| compound | symmetry | system | lab value | theory | remark | result |
|---|---|---|---|---|---|---|
| B1 NbC | - | at 1.5 GPa | NbC (Fm-3m) at ambient pressure: zone-centre TO phonon 17 THz (zone-centre optical mode, TO and LO not distinguished) | DFT (PBEsol) | without LO-TO splitting | highest zone-center phonon frequency 548 cm-1 |
| 39R-SiC | - | - | SiC (P3m1): volume 10.35 Å³/atom (diffraction) | DFT (PBEsol) | - | volume 10 Å³/atom |
| fcc Ir | Fm3̄m, No. 225 | - | C44 256 GPa (single crystal, 300 K), Poisson's ratio 0.2495 (cubic, 298 K), longitudinal speed of sound 5.416 km/s (cubic, 0 K), transverse speed of sound 3.145 km/s (298 K, quasi-isotropic), Debye temperature 420 K (low-temperature value) | DFT-LDA | - | elastic constant C44 296.6 GPa; Poisson's ratio (Hill average) 0.242; longitudinal speed of sound in a polycrystal 5.662 km/s; transverse speed of sound in a polycrystal 3.303 km/s; elastic Debye temperature 455.2 K |
| rhombohedral ordered ZnSe₀.₅Te₀.₅ | R3m, No. 160 | - | - | CHGNet 0.3.0 (machine-learned potential) | without LO-TO splitting | highest zone-center phonon frequency 166 cm-1 |
| rhombohedral Nb₂CN | R3̄m, No. 166 | uniaxial strain ∥ [0001]: +0.8% | - | PET-MAD-S 1.6 (machine-learned potential) | - | energy relative to the unstrained cell 0.635 meV/atom; uniaxial stress, positive in tension 2.192 GPa |
| rhombohedral Al₆P₅As | R3, No. 146 | - | - | SevenNet-0 (machine-learned potential) | - | shear modulus (Hill average) 33.46 GPa; Young's modulus (Hill average) 88.82 GPa; elastic constant C11 132.3 GPa; elastic constant C12 67.27 GPa; elastic constant C13 56.56 GPa; elastic constant C33 146.0 GPa |
| PbSe | - | sheet, +1% biaxial strain in its plane | - | GFN1-xTB (tight binding) | - | lowest optical phonon at the zone centre (negative if imaginary) 28.09 cm⁻¹ |
| trigonal indium aluminum phosphide (InAl₂P₃) | P3m1, No. 156 | using the InAl₂As₃ cell parameters | - | DFT-LDA | - | elastic constant C33 117.3 GPa; elastic constant C44 35.50 GPa |
| TaSnSSe3 | - | sheet | - | revPBE | - | work function 5.2 eV |
| tetragonal ordered Sn₀.₂₅Ge₀.₂₅Si₀.₅O₂ | I4̄m2, No. 119 | - | - | DFT (PBEsol) | - | formation energy -2.1 eV/atom |
| rhombohedral intermetallic Ag₃Cu₂NiSn₂ | R3m, No. 160 | at 4 GPa | - | DFT (PBE) | - | computed band gap 0.0 eV |
| orthorhombic intermetallic TiMoCo₂Al₄ | Pmm2, No. 25 | - | - | MACE-MPA-0 (machine-learned potential) | - | lowest optical phonon at the zone centre (negative if imaginary) 74.91 cm⁻¹ |
| orthorhombic CsScSeTe | Fmmm, No. 69 | - | - | PET-OMAD-S (machine-learned potential) | - | lowest optical phonon at the zone centre (negative if imaginary) 41.36 cm⁻¹ |
| trigonal ordered HfW₀.₅Mo₁.₅N₃ | P3m1, No. 156 | at 2 GPa | - | rev-vdW-DF2 | - | density of states within about 0.4 eV of the Fermi level 0.359 states/eV per atom |
| K4InTaCl12 | R-3m | +1.5% biaxial strain in the (0001) plane | - | HSE06@PBE | - | computed band gap 3.3 eV |
| ScGaAl2O6 | R32 | R32 order with 75% unlike pairs | - | DFT (PBEsol) | doubtful | hole mass (harmonic mean over directions) 4.667 m_e |
| trigonal intermetallic InGa₂Bi₃ | P3m1, No. 156 | under biaxial strain of -0.8% in the (0001) plane | - | DFT (PBEsol) | - | lattice constant a 4.524 Å; lattice constant c 11.32 Å; density 7.293 g/cm³; mean distance to the nearest neighbour 2.764 Å; shortest distance from Bi to its first shell of neighbours 2.736 Å; longest distance from Bi to its first shell of neighbours 2.898 Å |
| B20-type MnGe | - | under biaxial strain of +0.75% in the (001) plane | unstrained MnGe (B20, P213): saturation moment per atom 0.95 μB (in a saturating field, 5 K, approximate; field-induced technical saturation above about 13 T, helimagnet, magnetization curves) | DFT (PBE) | - | net magnetic moment 1.0 μB/atom |
| cubic strontium cobalt molybdenum oxide (Sr₂CoMoO₆) | Fm3̄m, No. 225 | at 2 GPa | - | rSCAN | - | net magnetic moment 0.3 μB/atom |
| monoclinic calcium iridium manganese oxide (Ca₂IrMnO₆) | P2₁/c, No. 14 | - | - | r2SCAN meta-GGA | - | largest spin moment on one atom 3.700 μB |
| Al3PAs2 | P3m1 | on the lattice of Ga3PAs2 | - | DFT (PBEsol) | - | bulk modulus 81 GPa |
| ScGa2AlO6 | R3 | +1.5% biaxial strain in the (0001) plane | - | r2SCAN+rVV10 | - | computed smallest direct gap 4.055 eV |
| rhombohedral Cd₃Mg₄S₄Se₃ | R3m, No. 160 | under biaxial strain of +1.2% in the (112̄0) plane | - | DFT-LDA | - | mean electron effective mass 0.16 m_e |
| orthorhombic cadmium nitride (CdN₂) | Pna2₁, No. 33 | - | - | vdW-DF-C09 | - | formation energy 0.3 eV/atom |
| trigonal Al₃NPAs | P3m1, No. 156 | uniaxial strain ∥ [0001]: -1.2% | - | PET-OMat-S+D3(BJ) (machine-learned potential) | - | energy relative to the unstrained cell 1.310 meV/atom; uniaxial stress, positive in tension -1.978 GPa |
| orthorhombic scandium lead niobium oxide (ScPb₂NbO₆) | Pmm2, No. 25 | uniaxial strain ∥ [010]: +1.6% | - | DFT (PBEsol) | - | volume 14 Å³/atom |
| rhombohedral lithium molybdenum nitride (LiMoN₂) | R3m, No. 160 | +2% (101̄0) biaxial strain, out-of-plane dimension fixed | - | DFT (PBE) | - | mean distance to the nearest neighbour 2.101 Å; shortest distance from N to its first shell of neighbours 2.073 Å; longest distance from N to its first shell of neighbours 2.445 Å |
| fcc Co | - | - | Young's modulus 199.7 GPa (β (fcc), 298 K), C11 225 GPa (298 K); Co (P63/mmc): shear modulus 75 GPa | r2SCAN meta-GGA | - | density of states within about 0.2 eV of the Fermi level 0.643 states/eV per atom; mean Fermi velocity 5.485 10⁵ m/s; spin polarisation near the Fermi level -59.81 %; shear modulus (Hill average) 106.2 GPa; Young's modulus (Hill average) 272.1 GPa; elastic constant C11 280.9 GPa |
| rhombohedral manganese aluminum niobium sulfide (Mn₂AlNbS₆) | R3, No. 146 | using the Cd₂AlNbS₆ cell parameters | - | DFT (PBEsol) | - | net magnetic moment 1.0 μB/atom |
| perovskite RbMnF₃ | - | - | - | DFT (PBEsol) | - | net magnetic moment 0.0 μB/atom |
| orthorhombic ordered Sn₀.₂₅Ge₀.₅Si₀.₂₅O₂ | Imm2, No. 44 | at 8 GPa | - | mBJ | - | mean electron effective mass 0.34 m_e |
| tetragonal ordered MgS₀.₅Se₀.₅ | P4̄m2, No. 115 | - | - | DFT (PBEsol) | - | volume 24 Å³/atom |